Computed values

With LAK, we obtain for a neutral Si-site vacancy (VSi) in trigonal Al2Si (P-3m1) (periodic cell with 27 atoms) a DOS within ~0.4 eV of E_F of 0.373 states/eV per atom.
Calculations on the (11-20) face of rhombohedral ordered PbTe0.5S0.5 (R-3m) (film thickness 6.5 Å) with optB88-vdW (remark: doubtful: it includes the strain energy of another functional's geometry) yield a surface energy of 0.60 J/m^2.
Calculations on neutral antisite Mo on the W sublattice (MoW) in hexagonal ordered W0.5Mo0.5N (P63/mmc) (biaxially strained by +0.75% in the (0001) plane (ordered-cell indices), supercell of 32 atoms, chemical potentials of the pure elements) with SevenNet-0 (machine-learned potential) yield a formation energy E_f of -0.48 eV.
Calculations on a freestanding sheet of SSeW with HSE06 yield a computed widest DOS gap near the Fermi level E_F of 2.253 eV and a computed energy of the lowest unoccupied state relative to the highest occupied state of 2.253 eV.
With PBE, we obtain for Ni-site Cu (CuNi) (site 1 of 3) in orthorhombic Fe3Ni5PdPt3 (Pmmm) (doped with 10% copper) a DOS within ~0.4 eV of E_F of 0.882 states/eV per atom, a spin polarization P close to the Fermi level of -49.49 %, a total spin magnetic moment of the cell of 26.98 μB and a maximum spin magnetic moment on a single atom of 3.075 μB.
Calculations on a neutral Ti-site vacancy (VTi) in hexagonal BBeTi (P-6m2) (periodic cell with 24 atoms) with r²SCAN yield a DOS within ~0.4 eV of E_F of 0.450 states/eV per atom.
With HSE06, we obtain for a sheet of GeP a computed band gap E_g of 2.34 eV.
Calculations on tetragonal Fe2MnNi (P4/mmm) with MEAM (force field) yield an isotropic shear modulus μ (Hill approximation) of 51.49 GPa, a modulus of elasticity (Hill average) of 139.7 GPa, a stiffness matrix element C11 of 254.6 GPa, a stiffness matrix element C12 of 96.04 GPa, a stiffness matrix element C13 of 141.3 GPa and a stiffness matrix element C33 of 194.1 GPa.
With PBE, we obtain for Mg on a lattice site (MgGe) (site 1 of 2) in hexagonal Ge (P63/mmc) (1 in every 36 substituted) a DOS within ~0.4 eV of E_F of 0.435 states/eV per atom.
With r²SCAN, we obtain for the (110) face of tetragonal Fe2NiRu (P4/mmm) (film thickness 4.2 Å) an electron work function of 4.78 eV.
With r²SCAN, we obtain for Pt3CoSi4 (Cm) a formation energy of -0.65 eV/atom.
Calculations on the (10-10) face of rhombohedral C2CrTa (R-3m) (film thickness 3.6 Å) with PBEsol yield a magnetization M of 0.29 μB per atom.
With SevenNet-l3i5 (machine-learned potential), we obtain for a neutral Zr vacancy in a sheet of ZrTaS4 (36-atom cell, from the pure elements) a formation energy E_f of 4.41 eV.
Calculations on the (111) face of cubic La3Mg (Pm-3m) (film thickness 11.6 Å) with PBE yield an electron work function of 3.12 eV.
With r²SCAN, we obtain for a neutral Zn vacancy (next to 3 Al, 6 Pt and 4 Zn) in Pt3Zn3Al2 (Pm) (32-atom cell) a DOS within ~0.4 eV of E_F of 0.294 states/eV per atom.
With PBE+D3(BJ), we obtain for orthorhombic S2Si (Ibam) a unit-cell parameter a of 5.391 Å, a unit cell dimension b of 9.545 Å and a unit-cell edge length c of 5.520 Å. Experimentally, S2Si (Ibam) has a = 5.564 Å (structure determination, on the paper's own axes).
With LDA, we obtain for LaYAl2O6 (R32) a directionally averaged hole effective mass (harmonic mean) of 0.968 m₀ and a highest phonon frequency at q = 0 for the cell used in the calculation of 768.2 cm^-1.
With r²SCAN, we obtain for LaPtInSi2 (Pmm2) (remark: doubtful: it includes the strain energy of another functional's geometry) a formation energy of -0.70 eV/atom.
With WC, we obtain for rhombohedral EuPbS2 (R-3m) a maximum spin magnetic moment on a single atom of 6.774 μB.
Calculations on a sheet of Hg3B2O6 (R-3c) (1 layer) with HSE06@PBE yield a computed band gap E_g of 5.15 eV.
Calculations on neutral antisite Ca on the Cu sublattice (CaCu) in infinite-layer CaCuO2 (32-atom supercell, referenced to the pure elements) with PBEsol yield a formation energy E_f of -2.80 eV.
Calculations on P-site Te (TeP) in orthorhombic ordered NbAs0.5P0.5 (Imm2) (1 in every 9 substituted) with r2SCAN+SOC (remark: doubtful: the average over energy may be far from the value at the Fermi level itself, and can even change the other way) yield a DOS within ~0.4 eV of E_F of 0.259 states/eV per atom.
With PBE, we obtain for the (001) face of monoclinic CrGeMoSi (P21) (film thickness 14.5 Å) a magnetization M of 0.32 μB per atom.
With MACE-MPA-0 (machine-learned potential), we obtain for monoclinic ordered Cd0.25Mg0.25Zn0.5O (Pm) a formation energy of -1.74 eV/atom.
Calculations on the (100) face of monoclinic ordered PbSe0.75Te0.25 (C2/m) (film thickness 7.1 Å) with revPBE (remark: doubtful: it includes the strain energy of another functional's geometry) yield a surface energy of 0.47 J/m^2.
With PBE, we obtain for the (110) face of tetragonal AlGeLa (I41md) (film thickness 4.6 Å) a surface energy of 0.93 J/m^2.
With MACE-MPA-0+D3(BJ) (machine-learned potential), we obtain for a neutral Te-site vacancy (VTe) (next to 3 Hg and 1 Zn) in trigonal HgSeTe2Zn2 (P3m1) (24-atom supercell, referenced to the pure elements) a formation energy E_f of 1.05 eV.
Calculations on the (010) face of monoclinic Ga8LaNa (C2/m) (film thickness 6.6 Å) with PBE yield a DOS within ~0.2 eV of E_F of 0.467 states/eV per atom.
Calculations on a neutral N-site vacancy (VN) in hexagonal MoN (P63/mmc) (periodic cell with 32 atoms) with vdW-DF yield a DOS within ~0.4 eV of E_F of 0.430 states/eV per atom.
With PBEsol+D3, we obtain for the (11-20) surface of CdZnO2 (R3m) (5.1 Å film) an electron affinity χ of 4.27 eV.
With PW91, we obtain for the (001) face of tetragonal AgO4Re (I41/a) (film thickness 8.7 Å) a computed band gap E_g of 2.43 eV.
Calculations on the (0001) face of hexagonal Lu (P63/mmc) (film thickness 8.0 Å) with r2SCAN+D3(BJ) yield a DOS within ~0.2 eV of E_F of 2.190 states/eV per atom.